Calculated properties

GGA-PBEsol predicts that scheelite-type lutetium vanadate has an atomic volume of 11.2 Å3/atom. As measured, LuVO4 (I41/amd) has a volume of 12.80 Å³/atom (298 K, diffraction).

SevenNet-0 (machine-learned potential) gives hexagonal Nb2VN3 (P-6m2) an atomic volume of 10.6 Å3/atom.